DFT results

Co3In2Te2 (R-3m), spin-restricted / BLYP / density of states within about 0.4 eV of the Fermi energy 1.024 states/eV per atom
MnFe2Ni9 (Cmmm), pressurized to 3 GPa / LDA / density of states within about 0.4 eV of the Fermi energy 0.967 states/eV per atom / spin polarization near EF -21.68 % / highest spin moment of any atom 2.971 Bohr magnetons
Mg4As2S (P-6m2), P-6m2 ordering, 50% unlike pairs / PW91 / density of states within about 0.4 eV of the Fermi energy 0.230 states/eV per atom / energy measured from that of the P-6m2 ordering with an unlike-pair fraction of 100% 105.7 meV per atom
spinel CuRh4FeS8 (F-43m) / LDA / density of states within about 0.4 eV of the Fermi energy 0.485 states/eV per atom / spin polarization near EF -7.76 % / highest spin moment of any atom 2.623 Bohr magnetons
Al2B4N5As (P3m1) / optB88-vdW (remark: doubtful: the k-mesh, or the interpolation on it, may be too coarse) / density of states within about 0.4 eV of the Fermi energy 0.160 states/eV per atom
IrCu3Al8 (C2) / PBE / density of states within about 0.4 eV of the Fermi energy 0.352 states/eV per atom
LaGe (lanthanum monogermanide) (Cmcm) / PBEsol / density of states within about 0.4 eV of the Fermi energy 0.844 states/eV per atom
AuCuSn2 (P3m1), -3.6% biaxial strain in the (0001) plane / r2SCAN+D3(BJ) / density of states within about 0.4 eV of the Fermi energy 0.322 states/eV per atom
InCuO (Cmme) / PW91 (remark: doubtful: the average over energy may be far from the value at the Fermi level itself, and can even change the other way) / density of states within about 0.4 eV of the Fermi energy 0.158 states/eV per atom
Ti3MoSi2C6 (C2), -2% biaxial strain in the (001) plane / LDA / density of states within about 0.4 eV of the Fermi energy 0.432 states/eV per atom
NiCuIn (P3m1), pressurized to 10 GPa / revPBE / density of states within about 0.4 eV of the Fermi energy 0.474 states/eV per atom
HfZr2N3 (P2/m) / PBE / density of states within about 0.4 eV of the Fermi energy 0.310 states/eV per atom / ΔE vs. P21/m order 3.489 meV per atom
AuAg9InSn (P4mm), under uniaxial strain of -2% in the [001] direction / PBEsol / density of states within about 0.4 eV of the Fermi energy 0.283 states/eV per atom / strain energy 1.320 meV per atom / stress along the uniaxial loading direction (positive for tension) -1.190 GPa
SbBN2 (Cmm2), on the lattice of AlBN2 / rev-vdW-DF2 / density of states within about 0.4 eV of the Fermi energy 0.220 states/eV per atom
thiospinel iron thiochromite, pressurized to 4 GPa / r2SCAN / density of states within about 0.4 eV of the Fermi energy 0.366 states/eV per atom / spin polarization near EF 97.04 % / highest spin moment of any atom 3.231 Bohr magnetons [experiment: FeCr2S4 (Fd-3m) at ambient pressure: ordered moment = 3.69 μB (for Fe, 4 K, neutron powder diffraction)]
Si2CGe (P3m1), under uniaxial strain of -0.75% in the [0001] direction / GFN1-xTB (tight binding) / density of states within about 0.4 eV of the Fermi energy 0.094 states/eV per atom / strain energy 0.566 meV per atom / stress along the uniaxial loading direction (positive for tension) -1.695 GPa
LaAl2B (P6222) / PBE / density of states within about 0.4 eV of the Fermi energy 0.483 states/eV per atom
VW4Si10 (I4/mmm), pressurized to 4 GPa / PBE / density of states within about 0.4 eV of the Fermi energy 0.208 states/eV per atom
IrS2 (Pa-3) / r2SCAN / density of states within about 0.4 eV of the Fermi energy 0.647 states/eV per atom
HfMo2N3 (C2/m), -0.8% uniaxial strain along [010] / PBEsol / density of states within about 0.4 eV of the Fermi energy 0.359 states/eV per atom
WSeTe (Pm) / r2SCAN+rVV10 / density of states within about 0.4 eV of the Fermi energy 0.259 states/eV per atom
Ti4CoAl7 (Imm2) / PBE / density of states within about 0.4 eV of the Fermi energy 0.627 states/eV per atom
Hf3ZrTa2N6 (C2) / PBE / density of states within about 0.4 eV of the Fermi energy 0.342 states/eV per atom
CaLaC12 (P4/mmm), on the lattice of SrLaC12 / rev-vdW-DF2 / density of states within about 0.4 eV of the Fermi energy 0.658 states/eV per atom